DFT results

formula; space group; method; computed band gap [eV]; experiment
Ca1 Li2 Se4 Sn1; I-42m, #121; HSE06; 2.62; -
K2VOF5; I4mm; HSE06; 4.90; -
In4 S1 Se1 Te4; P1, #1; HSE06; 1.74; -
K2PtCl6-type rubidium hexachlorotellurate(IV); -; HSE06; 3.17; optical gap 2.38 eV (300 K, diffuse reflectance)
Cr3 Ga1 H4 O8; R3m, #160; r2SCAN+rVV10; 2.85; -
chlorine monofluoride; P2_1/c, #14; HSE06; 3.81; -
Ga1 Na1 O4 Zn2; I-42m, #121; HSE06; 3.35; -
CaPt; Pm-3m; r²SCAN; 0.00; -
sodium potassium niobate; Imm2, #44; GW (G₀W₀@r2SCAN); 3.79; -
potassamide; P2_1/m, #11; HSE06+D3; 3.78; -
LiBe2GaS4; I-4; r²SCAN; 3.54; -
As1 Ba1 H1 Hg1; R3m, #160; HSE06; 1.94; -